{"compound": "PbZr₃O₄F₆", "space_group": "Fm3̄m", "system": "neutral F vacancy (V_F), supercell size: 28 atoms, reference: pure elements", "method": "SevenNet-l3i5 (machine-learned potential)", "defect formation energy [eV]": 4.57}
{"compound": "Na3Ag2Cl5", "space_group": "Immm", "system": "neutral Ag vacancy, 30-atom cell", "method": "r2SCAN", "remark": "doubtful", "net spin moment of the cell [μB]": 0.998}
{"compound": "SrCaTiSnO₆", "space_group": "Pmmm", "method": "MACE-MPA-0 (machine-learned potential)", "volume [Å³/atom]": 12.8}
{"compound": "HfZr₄Ta₂N₇", "space_group": "C2/m", "method": "PET-MAD-S 1.6 (machine-learned potential)", "shear modulus (Hill average) [GPa]": 110.4, "Young's modulus (Hill average) [GPa]": 284.6, "highest zone-centre vibration of the computed cell [cm⁻¹]": 521.7}
{"compound": "GaAs", "system": "(110) surface, film 12.2 angstroms in thickness", "method": "HSE06@PBE", "computed smallest direct gap [eV]": 1.458, "experiment": "bulk GaAs (zincblende, F-43m): band gap = 1.42 eV (297 K, earlier measurement quoted from literature)"}
{"compound": "MgMnZn₂Cl₈", "system": "atomically thin sheet", "method": "r2SCAN", "net moment [μB/atom]": 0.42}
{"compound": "Nb₃B₂", "space_group": "P4/mbm", "method": "PBEsol", "density of states within about 0.4 eV of the Fermi level [states/eV per atom]": 0.313}
{"compound": "In₂AlN₂As", "space_group": "Pm", "system": "Zn incorporated on the Al sublattice (Zn_Al) (site 1 of 2), 1/4 substitution", "method": "PBE", "density of states within about 0.4 eV of the Fermi level [states/eV per atom]": 0.082}